DFT results

1. RuPd3SiGe3 (Pm): revTPSS (remark: doubtful: it includes the strain energy of another functional's geometry) mixing enthalpy with respect to Pm RuPd3Ge4 and Pm RuPd3Si4 10.97 meV atom⁻¹
2. tetragonal TiIrO4 (I4_1md, No. 109), (110) surface, 9.3 Å film: DFT (LDA) CBM depth below vacuum 6.81 eV
3. wolframite-type MgMoO4, silicon substitutional on magnesium (Si_{Mg}), 12.5% Si: DFT-HSE06 calculated maximum bandgap in the neighbourhood of the Fermi energy 2.054 eV, calculated HOMO-LUMO gap 1.527 eV, net magnetic moment of the simulation cell (spin only) 2 μB, maximum local spin moment 0.512 μB [experiment: MgMoO4 (C2/m): optical gap 4.97 eV (the energy at which the edge's Urbach tails converge, from 100 to 500 K, by optical absorption, on a single crystal)]
4. Sc3Ga4Ge2 (P-62m): N12 N(E) within ~0.2 eV of EF 0.430 states/eV per atom
5. monoclinic ordered In0.875Ga0.125As0.875Sb0.125 (Cm, No. 8), neutral indium vacancy (V_{In}) (site 4 of 5), 32-atom cell: vdW-DF2 calculated HOMO-LUMO gap 0.000 eV
6. monoclinic MoW2Mn6Si3 (C2/m, No. 12): SCAN N(E) within ~0.4 eV of EF 0.433 states/eV per atom
7. Mg2Cd3Se2Te3 (Imm2): DFT-r2SCAN directionally averaged hole effective mass (harmonic mean) 0.367 m_e
8. tetragonal PbSe2 (I4/mcm, No. 140), sodium substitutional on lead (Na_{Pb}), 1 in 8: SevenNet-l3i5 (machine-learned potential) energy of substitution -0.96 eV
9. orthorhombic SrHfO3 (Pnma, No. 62), yttrium substitutional on strontium (Y_{Sr}), 1 in 8: DFT-HSE06 calculated maximum bandgap in the neighbourhood of the Fermi energy 5.882 eV, calculated HOMO-LUMO gap 0.000 eV [experiment: SrHfO3 (Pnma): band gap 6.1 eV (film, spectroscopic ellipsometry)]
10. tetragonal Nb2CrCo (P4/mmm, No. 123): DFT (LDA) calculated band gap Eg 0.00 eV
11. Ti3Co2Al3 (P-62m), (10-10) surface, 11.6 Å film: DFT-HSE06 calculated band gap Eg 0.00 eV
12. tetragonal InBN2 (I-42d, No. 122): DFT-HSE06 volume 9.5 A^3/atom
13. tetragonal Zr4NiCu (P4/mcc, No. 124), (101) surface, 4.0 Å film: HISS+SOC N(E) within ~0.2 eV of EF 0.817 states/eV per atom
14. KCl2F (P4/mmm): DFT-HSE06 a 3.793 angstrom, lattice parameter c 7.061 angstrom, density 2.108 g/cc, mean distance to the closest neighbouring atom 2.306 angstrom, average distance from K to its 4 nearest neighbors 2.682 angstrom
15. rhombohedral BaSr2Si3O9 (R3m, No. 160): DFT-HSE06 volume 11.1 A^3/atom
16. cubic CoAlSi (F-43m, No. 216), neutral aluminum-on-silicon antisite (Al_{Si}), 24-atom cell, from the pure elements: rev-vdW-DF2 (remark: doubtful: it includes the strain energy of another functional's geometry) E_form 0.39 eV
17. tetragonal Ti3WAl2 (P4/mmm, No. 123), chromium substitutional on tungsten (Cr_{W}), 1 in 4: DFT-PBEsol energy of substitution 0.22 eV
18. tetragonal Ti3Co2 (P4/mmm, No. 123), iron substitutional on cobalt (Fe_{Co}) (13-fold site), 1 in 16: DFT-PBEsol N(E) within ~0.4 eV of EF 1.089 states/eV per atom, degree of spin polarisation around EF 10.33 %, maximum local spin moment 0.866 μB
19. trigonal NbVI6 (P-31m, No. 162), neutral vanadium-on-iodine antisite, 24-atom cell, from the pure elements: MACE-MPA-0+D3(BJ) (machine-learned potential) E_form 3.96 eV
20. CsCdTlCl6 (P312): MACE-MPA-0 (machine-learned potential) lowest optical-branch frequency at the BZ center (negative for an imaginary mode) 27.54 1/cm
21. LaRuIrB2 (I-4m2), (100) surface, 5.9 Å film: DFT-PBEsol γ_surf 2.39 J m-2
22. tetragonal SrMgAgSn2 (I-4m2, No. 119), (100) surface, 13.8 Å film: DFT-HSE06 N(E) within ~0.2 eV of EF 0.200 states/eV per atom
23. orthorhombic ReFeP (Pnma, No. 62): TM (remark: doubtful: it includes the strain energy of another functional's geometry) heat of formation -0.48 eV/atom
24. MoO3-II, phosphorus substitutional on molybdenum (P_{Mo}), 12.5% P: r²SCAN+rVV10 net magnetic moment of the simulation cell (spin only) 1 μB, maximum local spin moment 0.610 μB